In3GaSe3S (R3m, No. 160) by rev-vdW-DF2 → volume 27.8 Å³ per atom
RaN2 (C2/c, No. 15), +1.5% biaxial strain in the (010) plane by PET-MAD-S 1.6 (machine-learned potential) → volume 20.7 Å³ per atom
LaOsAl4 (Pmma), +2.4% biaxial strain in the (010) plane by r²SCAN → volume 20.0 Å³ per atom
Ag2CoAl3 (P3m1) by EAM (force field) (remark: doubtful: it relaxed to a cell whose proportions differ from the given one's by over 8%) → volume 15.9 Å³ per atom
Ga2Al3P5 (R3m, No. 160), +2.4% uniaxial strain along [11-20] by PET-MAD-S 1.6 (machine-learned potential) → volume 20.7 Å³ per atom
ZnRhF6 (P3) by r²SCAN → volume 12.1 Å³ per atom
Zn2Ge2AsP2Sb (P1, No. 1) by PET-MAD-S 1.6 (machine-learned potential) → volume 22.5 Å³ per atom
ZrPt3 (I4/mmm) by MS2 → volume 16.0 Å³ per atom [expt.: ZrPt3 (Pm-3m): volume 15.88 Å³/atom (diffraction)]